Computed values

Calculations on Pt7Ni2 [P-31m] (+0.8% biaxial strain parallel to (11-20)) with HSE06 yield a volume of 15 Å³/atom. Calculations on Sn2HfGeN4 [Cm] with HSE06 yield a lattice constant a of 9.425 Å, a lattice constant b of 5.833 Å, a lattice constant c of 5.279 Å, a density of 7.379 g/cm³, a mean distance to the nearest neighbour of 1.973 Å and a β of the conventional cell of 122.4 °. With PBEsol, we obtain for MgHg4SeTe4 [Imm2] (remark: without LO-TO splitting) a highest zone-center phonon of 263 cm-1. Calculations on γ-TaNO (uniaxial strain ε = -1.5% along [001]) with r2SCAN yield a static dielectric constant of 35. With HSE06, we obtain for Sn7Ge3Pb2 [P3m1] a formation energy of 0.1 eV/atom. With PBEsol, we obtain for Cd2PbS2Te [Imm2] (remark: doubtful: it relaxed to a cell whose proportions differ from the given one's by over 8%) a shear modulus (Hill average) of 10.79 GPa, a Young's modulus (Hill average) of 28.76 GPa, a Poisson's ratio (Hill average) of 0.333, a longitudinal speed of sound in a polycrystal of 2.660 km/s and a transverse speed of sound in a polycrystal of 1.331 km/s. With PBEsol, we obtain for MgNi2AuN [P4/mmm] a density of states within about 0.4 eV of the Fermi level of 0.665 states/eV per atom. Calculations on Li4OBr2 [I4/mmm] (+2.25% uniaxial strain along [110]) with PBEsol yield an energy relative to the unstrained cell of 1.501 meV/atom and a uniaxial stress, positive in tension of 1.439 GPa. In experiments on unstrained MnFeB2 (alloy, Pnma), the saturation moment per atom is 0.6816 μB (magnetometry). With r2SCAN, we obtain for MnFeB2 [Amm2] (+1.5% biaxial strain parallel to (001)) a magnetic moment of 1.1 μB/atom. Calculations on SnSiGe2 [C2/m] with HSE06 yield a calculated band gap of 0.6 eV. With r2SCAN, we obtain for CaFe2Al3 [P4/mmm] (under +2.25% shear between [110] and [001]) a mean distance to the nearest neighbour of 2.638 Å, a shortest distance from Ca to its first shell of neighbours of 3.108 Å and a longest distance from Ca to its first shell of neighbours of 3.253 Å. As measured, MgO (Fm-3m) has a volume of 9.35 Å³/atom (300 K, diffraction). With LDA, we obtain for MgO [F-43m] a volume of 12 Å³/atom. Measurements on BaSrMo2O8 (alloy, I41/a) find a band gap of 4.71 eV (nanostructure, UV-visible absorption). With PBEsol, we obtain for BaSrMo2O8 [Pm] a calculated band gap of 3.8 eV. Calculations on Ba4Ra2As3I3 [P-1] with PET-MAD-S 1.6 (machine-learned potential) yield a shear modulus (Hill average) of 10.77 GPa, a Young's modulus (Hill average) of 27.88 GPa, a highest zone-centre vibration of the computed cell of 141.6 cm⁻¹, an energy of mixing from Ra2AsI and Ba2AsI in the R-3m structure of -26.50 meV/atom, a Poisson's ratio (Hill average) of 0.295 and a longitudinal speed of sound in a polycrystal of 2.688 km/s. Calculations on Pb2SnZnSe4 [Pm] (fixed Pb2SnZnS4 cell) with PBEsol (remark: without LO-TO splitting) yield a highest zone-center phonon of 214 cm-1. Calculations on Zr3CuAl3Sn2 [P-62m] with PBEsol yield a formation energy of -0.5 eV/atom. Calculations on MoNiGe [P-6m2] with SevenNet-0 (machine-learned potential) yield a shear modulus (Hill average) of 52.83 GPa, a Young's modulus (Hill average) of 147.0 GPa, an elastic constant C11 of 291.5 GPa, an elastic constant C12 of 199.0 GPa, an elastic constant C13 of 184.4 GPa and an elastic constant C33 of 310.0 GPa. With PBEsol, we obtain for Mg2Zn3S4Se [R3m] a lowest optical phonon at the zone centre (negative if imaginary) of 40.45 cm⁻¹, a mean electronic relative permittivity of 5.468, a lattice thermal conductivity across the c axis at 300 K of 13.88 W/(m K) and a long-wavelength refractive index (mean over directions) of 2.338. With r2SCAN, we obtain for Mg6ZnGa [I4/mmm] a density of states within about 0.2 eV of the Fermi level of 0.347 states/eV per atom. With optB88-vdW, we obtain for V3W5 [Im-3m] a volume of 15 Å³/atom. Calculations on Ge2Y2S5 [P-3m1] with HSE06 yield a calculated band gap of 1.4 eV. With r²SCAN+D3(BJ)-ATM, we obtain for AgRhS2 [P-3m1] an electron effective mass of 0.24 m_e. Calculations on InGa5Sb6 [P3m1] (-2% biaxial strain in the (10-10) plane) with PET-OMat-S (machine-learned potential) yield a volume of 30 Å³/atom. With rSCAN, we obtain for ZrRhNiCu [Pmmm] (+4.5% uniaxial strain along [001]) a density of states within about 0.2 eV of the Fermi level of 0.194 states/eV per atom and a mean Fermi velocity of 4.094 10⁵ m/s. Calculations on Rb2Cu2SSe [Amm2] with PBEsol yield a volume of 31 Å³/atom. With vdW-DF2, we obtain for NiAgCu2 [P4mm] (remark: doubtful: it relaxed to a cell whose proportions differ from the given one's by over 8%) a formation energy of 0.1 eV/atom. With PET-OMAD-S (machine-learned potential), we obtain for Cs3RbNa2P2 [P3m1] a lowest optical phonon at the zone centre (negative if imaginary) of 41.44 cm⁻¹. Calculations on LuTlS2 [R-3m] with optB88-vdW yield a calculated band gap of 1.1 eV. With PBEsol on HSE06 bands with spin–orbit coupling, we obtain for rhombohedral boron monosulfide (remark: doubtful) a hole mobility at 300 K (along c) of 310.8 cm²/(V s). Calculations on IrRhZnSn [F-43m] (on the lattice of IrRhZnGa) with r²SCAN+rVV10+SOC yield a density of states within about 0.2 eV of the Fermi level of 0.419 states/eV per atom and a mean Fermi velocity of 4.370 10⁵ m/s. Calculations on BaLiSn [P63/mmc] with PBEsol yield a density of states within about 0.2 eV of the Fermi level of 1.137 states/eV per atom, a shear modulus (Hill average) of 10.06 GPa, a Young's modulus (Hill average) of 26.34 GPa, an elastic constant C11 of 57.03 GPa, an elastic constant C12 of 18.89 GPa and an elastic constant C13 of 17.37 GPa. Calculations on Sc6TeSe12 [R-3] with r2SCAN yield a density of states within about 0.4 eV of the Fermi level of 0.173 states/eV per atom.